According to HSE12s, scheelite calcium tungsten oxide has a computed VBM–CBM gap of 5.77 eV.
According to HSE06, VAgZn₂ (P4/mmm, no. 123) has a computed VBM–CBM gap of 0.00 eV.
At the r²SCAN level, HfZrAu₂ (P4mm, no. 99) shows a computed VBM–CBM gap of 0.00 eV.
According to PBEsol+U, Sr₂CuInO₃Se (P4/nmm, no. 129) has a computed VBM–CBM gap of 0.86 eV. Experiment gives it a band gap of 1.88 eV (powder, diffuse reflectance).
According to PBEsol0, LiZn₂ScSe₄ (I4̄2m, no. 121) (at a pressure of 0.5 GPa) has a computed VBM–CBM gap of 3.88 eV.
At the DD-r²SCANH level, nitratine (NaNO3) (R-3c) shows a computed VBM–CBM gap of 8.44 eV.
At the r²SCAN level, Al₅N₂P₂As (R3m, no. 160) (-1% strain applied along the [11̄00] axis) shows a computed VBM–CBM gap of 0.00 eV.
At the r²SCAN level, AuSi₂P₃ (Imm2, no. 44) shows a computed VBM–CBM gap of 0.00 eV.
At the HSE06 level, Ag₂CdSnSSe₃ (Cm, no. 8) shows a computed VBM–CBM gap of 0.85 eV.
At the HSE03 level, L10 NiFe (P4/mmm, no. 123) (ε_biax = +1.5% in the (110) plane) shows a computed VBM–CBM gap of 0.00 eV.
According to HSE06, MgNb₂O₆ (magnesium metaniobate) (Amm2, no. 38) (keeping the MgV₂O₆ lattice) has a computed VBM–CBM gap of 4.79 eV. In the lab, unstrained MgNb2O6 (Pbcn) shows an optical gap of 4.2 eV (single crystal, 15 K, optical absorption edge).
According to PBEsol, Cu₂CdSnS₂Te₂ (Fmm2, no. 42) has a computed VBM–CBM gap of 0.00 eV.